Simulation summary

When Gd2MoO6 in C2/c is calculated with HSE06, the computed band gap is 3.46 eV. Experimentally, it has a band gap of 3.28 eV (powder, absorption edge from reflection spectrum). When intermetallic LaMgIr2Ga2 in P-3m1, #164 is calculated with r2SCAN, the permittivity at 633 nm (ε1) is -0.54 and the permittivity at 633 nm (ε2) is 20. We ran r2SCAN+U on β2-Na2UF6 and found that its bulk over shear modulus is 2.79, its longitudinal sound speed is 3.89 km/s, its transverse sound speed is 1.92 km/s, its mean sound speed is 2.15 km/s, its Debye temperature is 275 K and its minimum lattice thermal conductivity is 0.79 W/(m K). When C12H22CaO14 (calcium gluconate) in C2, #5 is calculated with r2SCAN, the r2SCAN gap without the coupling is 5.34 eV. When BaHgZnF6 in P312 is calculated with r2SCAN, the electron density of states mass is 0.70 m_e, the effective density of conduction states at 300 K is 1.5e+19 per cm³, the distance to the next conduction band is 4.42 eV, the hole mass is 11 m_e, the hole density of states mass is 14 m_e and the effective density of valence states at 300 K is 1.3e+21 per cm³. When RbNaLi6Si2O8 in C2/m is calculated with r2SCAN, the elastic constant (C11) is 127 GPa, the elastic constant (C12) is 44.7 GPa, the elastic constant (C13) is 31.0 GPa, the elastic constant (C22) is 147 GPa, the elastic constant (C23) is 48.9 GPa and the elastic constant (C33) is 126 GPa. We ran r2SCAN+rVV10 on PuH2Br6 in C2/c, #15 and found that its field gradient Vzz (H) is 1.84 ×10²¹ V/m², its field gradient's asymmetry (H) is 0.01, its quadrupole coupling size (H) is 0.127 MHz and its highest NQR line (H) is 0.096 MHz. When La2RhPt3Sb4 in P-4m2 is calculated with r2SCAN, the nearest neighbours (Pt–Sb) is 2.61 Å, the nearest neighbours (Rh–Sb) is 2.67 Å and the nearest neighbours (La–Rh) is 3.41 Å. We ran r2SCAN+rVV10 on FrYbMnSe3 in Cmcm and found that its magnetisation is 0.25 T and its spin polarisation at Fermi level is 100 %. We ran r2SCAN on Cs2Au3H6 in C2/m and found that its states at the Fermi level per eV per atom of its element (Au 5d) is 0.029 and its states at the Fermi level per eV per atom of its element (H 1s) is 0.018. We ran r2SCAN on intermetallic Y3Mg3Ir2Al in P-62m, #189 and found that its mean Bader charge (Y) is 1.60 e, its mean Bader charge (Mg) is 1.42 e, its mean Bader charge (Ir) is -3.03 e and its mean Bader charge (Al) is -2.99 e. When intermetallic Pd4Ag3Sn in I4/mmm, #139 is calculated with r2SCAN (remark: elastically unstable), the elastic constant (C11) is 233 GPa, the elastic constant (C12) is 62.0 GPa, the elastic constant (C13) is 124 GPa, the elastic constant (C33) is 172 GPa, the elastic constant (C44) is 67.5 GPa and the elastic constant (C66) is -5.9 GPa. When intermetallic LaAgGa3 in I-4m2, #119 is calculated with r2SCAN, the electrons per atom (filled shells, La 5d) is 2.1, the band centre from the Fermi level (filled shells, La 5d) is -2.29 eV, the electrons per atom (filled shells, La 4f) is 0.2, the band centre from the Fermi level (filled shells, La 4f) is -1.66 eV, the electrons per atom (filled shells, Ag 4d) is 9.7 and the band centre from the Fermi level (filled shells, Ag 4d) is -5.34 eV. When sodium cerium protactinium sulfide (Na2CePaS4) in P2/m, #10 is calculated with r2SCAN, the mean Bader basin volume (Na) is 9.5 Å³, the mean Bader basin volume (Ce) is 20.6 Å³, the mean Bader basin volume (Pa) is 21.6 Å³ and the mean Bader basin volume (S) is 33.0 Å³. We ran r2SCAN on Ba3Ca2Au4 in C2/m and found that its field gradient Vzz (Ca) is 1.24 ×10²¹ V/m², its field gradient's asymmetry (Ca) is 0.76, its quadrupole coupling size (Ca) is 1.23 MHz and its highest NQR line (Ca) is 0.246 MHz. When intermetallic Y5Ag2In4 in Pbam, #55 is calculated with r2SCAN, the mean Bader basin volume (Y) is 17.8 Å³, the mean Bader basin volume (Ag) is 27.4 Å³ and the mean Bader basin volume (In) is 33.3 Å³. When ordered SnAs0.5P0.5 in R-3m, #166 is calculated with r2SCAN, the states at the Fermi level is 0.31 per eV per atom. We ran r2SCAN+rVV10 on Sr2ScBi2 in Ibam and found that its hole mass (along a) is 1.2 m_e and its hole mass (along c) is 3.7 m_e. When C7H6BrN5 in P-1, #2 is calculated with r2SCAN+rVV10, the electrons per atom (filled shells, C 2p) is 2.7, the band centre from the valence band top (filled shells, C 2p) is -5.10 eV, the electrons per atom (filled shells, H 1s) is 0.7, the band centre from the valence band top (filled shells, H 1s) is -5.61 eV, the electrons per atom (filled shells, N 2p) is 3.2 and the band centre from the valence band top (filled shells, N 2p) is -4.18 eV. When Mn3F8·12H2O in P-1, #2 is calculated with r2SCAN+U+rVV10, the electron density of states mass is 18 m_e, the effective density of conduction states at 300 K is 1.8e+21 per cm³, the distance to the next conduction band of its spin is 0.03 eV, the distance to the conduction bottom of the other spin is 1.97 eV, the hole density of states mass is 15 m_e and the effective density of valence states at 300 K is 1.5e+21 per cm³. We ran r2SCAN+rVV10 on Tl2UO2F4 in C2/m, #12 and found that its electron density of states mass is 24 m_e, its effective density of conduction states at 300 K is 3e+21 per cm³, its distance to the next conduction band is 0.29 eV, its hole mass is 1.9 m_e, its hole density of states mass is 2.1 m_e and its effective density of valence states at 300 K is 7.4e+19 per cm³. We ran r2SCAN+rVV10 on KAgBiCl5 in C2/c and found that its electrons per atom (filled shells, K 3p) is 6.0, its band centre from the valence band top (filled shells, K 3p) is -12.23 eV, its electrons per atom (filled shells, Ag 4d) is 9.9, its band centre from the valence band top (filled shells, Ag 4d) is -1.57 eV, its electrons per atom (filled shells, Bi 6s) is 2.0 and its band centre from the valence band top (filled shells, Bi 6s) is -9.39 eV. We ran r2SCAN shifted to the HSE06 gap on ferroelectric RbH2PO4 in Fdd2 and found that its refractive index at 589 nm (along a) is 1.52, its refractive index at 589 nm (along b) is 1.54 and its refractive index at 589 nm (along c) is 1.50. As measured, RbH2PO4 (I-42d) has a refractive index of 1.5284 (at 347.2 nm, in the basal plane, 298 K) and a refractive index of 1.47 (at 1064.2 nm, along c, 298 K). When K2CAsPO7 in P21/m, #11 is calculated with HSE06, the computed band gap is 5.79 eV. We ran HSE06 on CaFeO(AsO4) in P212121, #19 and found that its sizes of the largest moments within atomic spheres (Fe) is 3.88 μB. When Heusler ScPd2Ga is calculated with r2SCAN, the colour CIELAB (L*) is 68, the colour CIELAB (a*) is 21, the colour CIELAB (b*) is 7 and the colour CIELAB (C*) is 22. We ran r2SCAN on intermetallic Ti5NbRh6 in Immm, #71 and found that its formation energy is -0.79 eV per atom. When C13H12N2O5 in P-1, #2 is calculated with r2SCAN+rVV10, the nearest neighbours (C–H) is 1.08 Å, the nearest neighbours (C–O) is 1.21 Å, the nearest neighbours (O–N) is 1.21 Å, the nearest neighbours (C–C) is 1.35 Å and the nearest neighbours (C–N) is 1.37 Å. We ran r2SCAN+rVV10 shifted to the HSE06 gap on C24H16CoN10Se2 in P-1, #2 and found that its onset of direct absorption at 1 per μm is 3.32 eV, its computed onset above band gap is 0.45 eV, its onset of direct absorption at 10 per μm is 3.38 eV, its direct absorption at 589 nm is 0.00 per μm and its efficiency of an ideal solar cell 0.5 μm thick by direct absorption is 2.4 %. When MgNiSn in F-43m is calculated with r2SCAN, the formation energy is -0.25 eV per atom. When Pd8SbP2 in C2/m, #12 is calculated with r2SCAN, the colour CIELAB (L*) is 78, the colour CIELAB (a*) is 2, the colour CIELAB (b*) is 10 and the colour CIELAB (C*) is 10. We ran r2SCAN+U+rVV10 on cesium rubidium chromium chloride (CsRb2CrCl6) in P21/c, #14 and found that its nearest neighbours (Cr–Cl) is 2.36 Å, its nearest neighbours (Rb–Cl) is 3.20 Å and its nearest neighbours (Cs–Cl) is 3.31 Å.